Simulation summary

Compound, Symmetry, Case, measured, Method, Remark, Result
In₂Ga₃AlP₆, "Cm, No. 8", -, -, DFT-r2SCAN, "doubtful: the average over energy may be far from the value at the Fermi level itself, and can even change the other way", electronic density of states near the Fermi level (within about 0.4 eV) 0.228 states/eV per atom
Ni₇Si₄, "P6̄m2, No. 187", -, -, PW91, -, electronic density of states near the Fermi level (within about 0.4 eV) 0.504 states/eV per atom
CsMnI₃, "P6₃/mmc, No. 194", under biaxial strain of +1% in the (0001) plane, -, DFT (LDA), -, magnetization M 0.0 Bohr magnetons per atom
MoWS4, P-6m2, +1% biaxial strain in the (0001) plane, -, optB88-vdW, -, volume per atom 19 Å³/atom
Cs₄NBr, "P4̄3m, No. 215", -, -, revPBE, -, volume per atom 71 Å³/atom
B8 BeTe, -, -, -, PET-MAD-S 1.6 (machine-learned potential), -, volume per atom 20 Å³/atom
Fe₃Au₃O₈, "R32, No. 155", under biaxial strain of -2% in the (0001) plane, -, DFT-PBE, -, (0001) out-of-plane strain 2.656 %
FeIn2, Fmmm, on the lattice of FeSn2, -, LDA (VWN), -, electronic density of states near the Fermi level (within about 0.4 eV) 0.797 states/eV per atom; largest single-site spin moment (m_max) 1.929 μ_B
zincblende GaN, -, -, GaN (P63mc): volume = 11.52 Å³/atom (diffraction), DFT-PBEsol, -, volume per atom 11 Å³/atom
ZnSnO₃, "C2/m, No. 12", uniaxial [001] strain of -1.5%, -, DFT (LDA), -, E_strain 0.953 meV atom⁻¹; axial stress under uniaxial loading (tensile positive) -1.521 GPa
Cs₂CuAlBr₆, "P4/mmm, No. 123", -, -, DFT-PBE, -, volume per atom 32 Å³/atom
ω-Ti, -, -, -, PET-OMAD-S (machine-learned potential), without LO-TO splitting, maximum zone-center phonon frequency (no LO-TO splitting) 205 1/cm
wurtzite GaAs, -, uniaxial [112̄0] strain of +1.2%, -, Tersoff (force field), -, minimum optical phonon frequency ω_min at the Γ point (imaginary modes negative) 96.41 1/cm
Mg₂WGeO₆, "R3, No. 146", -, -, B3LYP+D3(BJ), -, computed smallest direct gap 3.315 eV
BrF3, Cmc21, +1% biaxial strain in the (001) plane, -, HSE06@PBE, -, computed electronic band gap 3.8 eV
Sn₂SSe, "P2₁/c, No. 14", -, -, DFT-PBE, doubtful: it includes the strain energy of another functional's geometry, energy relative to the Pmn21 ordering 0.090 meV atom⁻¹
Cu₂PH, "P6̄m2, No. 187", 6 GPa, -, DFT-HSE06, -, computed electronic band gap 0.0 eV
Nb₂CSi, "R3̄m, No. 166", with the lattice vectors of Mo₂CSi, -, DFT-r2SCAN, -, mean NN distance 2.267 Å; avg. NN distance at the Nb site (3 neighbors) 2.129 Å
Sr2ZrTiO6, Amm2, -, -, DFT-PBEsol, -, conduction-band effective mass 0.64 m₀
Cu, Fm-3m, -, "C44 = 75.4 GPa (fcc), Poisson's ratio = 0.33 (fcc, approximate), longitudinal speed of sound = 4.6 km/s (plate (bulk) velocity), transverse speed of sound = 2270 m/s (298 K, rolled), Debye temperature = 340 K (approximate)", DFT (LDA), -, elastic constant C44 110.1 GPa; polycrystalline Poisson's ratio ν (Hill average) 0.341; longitudinal wave speed c_L in a polycrystal 5.496 km/s; polycrystalline shear wave velocity 2.697 km/s; elastic Debye temperature θ_D 407.5 K
LiAgH₂O₂, "Pma2, No. 28", -, -, PW91, doubtful, directionally averaged hole effective mass (harmonic mean) 2.097 m₀
TiMoN₂O₂, "C2/m, No. 12", under biaxial strain of +1% in the (010) plane, -, DFT-PBEsol, -, volume per atom 13 Å³/atom
Mn₆RuPtN₂, "P4/mmm, No. 123", under biaxial strain of -0.75% in the (001) plane, -, MACE-MPA-0 (machine-learned potential), -, E_strain 1.124 meV atom⁻¹; avg. in-plane stress (+ = tension) -2.227 GPa
GeSi₃O₈, "C2/m, No. 12", -, -, PET-OMat-S (machine-learned potential), -, volume per atom 8 Å³/atom
Fe₂PtNi₅, "Pmmm, No. 47", under biaxial strain of -2.4% in the (100) plane, -, PET-OMat-S (machine-learned potential), -, E_strain 11.61 meV atom⁻¹; avg. in-plane stress (+ = tension) -6.757 GPa
Ta₂O₅, "I4/mmm, No. 139", 6 GPa, "Ta2O5 (Amm2) at ambient pressure: band gap = 4.0 eV (powder, diffuse reflectance)", HSE06@PBE, -, computed smallest direct gap 3.581 eV
FeCoMnNi, "Pmmm, No. 47", uniaxial [100] strain of -1%, "unstrained FeCoMnNi (fcc, Fm-3m): saturation moment per atom = 0.19 μB (as-cast, not at 0 K)", DFT-PBE, -, magnetization M 1.0 Bohr magnetons per atom
SnGeSeTe, "Pm, No. 6", "ε = +1.6% along [010], all other strain components zero", -, rev-vdW-DF2, -, E_strain 1.259 meV atom⁻¹; axial stress under uniaxial loading (tensile positive) 1.000 GPa
Na₃YBr₆, "Fm3̄m, No. 225", -, -, DFT-PBEsol, -, conduction-band effective mass 0.41 m₀
RhCo, R-3m, -, -, DFT-PBE, -, mass density 10.45 g/cm³; mean NN distance 2.614 Å; lattice constant a 2.646 Å; unit cell dimension c 12.73 Å; d_min(Rh–any atom) 2.614 Å
magnetite (Fe₃O₄), "Fd3̄m, No. 227", +1.6% biaxial (001) strain at constant perpendicular cell length, -, DFT-PBEsol, -, mean NN distance 1.924 Å; shortest O–neighbor distance in the first coordination shell 1.878 Å; largest O–ligand distance in the first coordination shell 2.060 Å
Zr₃Hf₂O₁₀, "C2/m, No. 12", -, -, DFT (LDA), doubtful: it includes the strain energy of another functional's geometry, ΔE_f -4.0 eV/atom